Simulation summary

Within r2SCAN, Al₂LaPt (space group #63) is found to have a volume of 21 Å³ per atom.
Measurements on Au (Fm-3m) find a volume of 16.88 Å³/atom (293 K, diffraction). fcc Au was studied in r2SCAN, where its volume equals 18 Å³ per atom.
Within HSE06, As₂Cd₂Ra (space group #164) is found to have a volume of 29 Å³ per atom.
Nb2Co8Ni13B6 (space group Fm-3m) was studied in PBEsol, where its volume equals 10 Å³ per atom.
Within r2SCAN, Li₃P₃Sc₂ (space group #166) is found to have a volume of 16 Å³ per atom.
Within r2SCAN, BaMn₂O₆Th (space group #123) is found to have a volume of 12 Å³ per atom.
CH₃SBr (space group #4) was studied in r2SCAN+D4, where its volume equals 15 Å³ per atom.
CaLi (space group #221) was studied in r2SCAN, where its volume equals 32 Å³ per atom.
Bi₂CsO₄Rb (space group #5) was studied in r2SCAN, where its volume equals 23 Å³ per atom.
Be₅C₃FSc (space group #160) was studied in PBEsol, where its volume equals 8 Å³ per atom.
In the lab, Ba2Ge2O8Ti (Cmm2) shows a volume of 15.61 Å³/atom (diffraction). fresnoite-type Ba₂Ge₂O₈Ti (space group #100) was studied in r2SCAN, where its volume equals 16 Å³ per atom.
Within r2SCAN, Be₂Ir₂Th (space group #139) (spin-unpolarized) is found to have a volume of 16 Å³ per atom.
B₃Ir₃Tm (space group #176) was studied in PBE, where its volume equals 13 Å³ per atom.
PbSn2IF5 (space group Cm) was studied in r2SCAN+rVV10, where its volume equals 19 Å³ per atom.
Within r2SCAN+U, F₂Mn₇O₆ (space group #8) is found to have a volume of 12 Å³ per atom.
Within r2SCAN, CaFMnP (space group #129) is found to have a volume of 16 Å³ per atom.
Cs3NiO4 (space group P21/m) was studied in r2SCAN, where its volume equals 23 Å³ per atom.
As₃BaMn₂Ni₂ (space group #36) was studied in r2SCAN, where its volume equals 19 Å³ per atom.
Within r2SCAN, LiO₆Tc₂V (space group #146) is found to have a volume of 10 Å³ per atom.
LiAgTe2F10 (space group P-1) was studied in HSE06+D3, where its volume equals 15 Å³ per atom.
Within r2SCAN, TiZr₈ (space group #47) is found to have a volume of 23 Å³ per atom.
Within r2SCAN, BeCu₃GdPt (space group #160) is found to have a volume of 14 Å³ per atom.
In experiments on La4O4Se3 (Amm2), the volume is 21.19 Å³/atom (diffraction). Within r2SCAN+D4, La₄O₄Se₃ (space group #12) is found to have a volume of 21 Å³ per atom.
Experimentally, BaHCl (P4/nmm) has a volume of 23.29 Å³/atom (diffraction). BaHCl (space group P4/nmm) was studied in PBE, where its volume equals 24 Å³ per atom.
Within r2SCAN, Ca4Ga3 (space group P4/nmm) is found to have a volume of 28 Å³ per atom.
CdCrGdS₄ (space group #74) was studied in PBE, where its volume equals 23 Å³ per atom.
Within r2SCAN, Al₂LaTh (space group #11) is found to have a volume of 28 Å³ per atom.
Measurements on BaO3Ti (R3m) find a volume of 12.84 Å³/atom (diffraction). BaO₃Ti (space group #36) was studied in r2SCAN, where its volume equals 14 Å³ per atom.
Within r2SCAN+U, Fe2GaCrO6 (space group Pc) is found to have a volume of 10 Å³ per atom.
FeNi₃O₄ (space group #65) was studied in r2SCAN+U, where its volume equals 9 Å³ per atom.
Within r2SCAN+rVV10, Li₂MgSe₄Si (space group #82) is found to have a volume of 23 Å³ per atom.
Within r2SCAN+rVV10, Hg₃Mn₂Se₅ (space group #119) is found to have a volume of 27 Å³ per atom.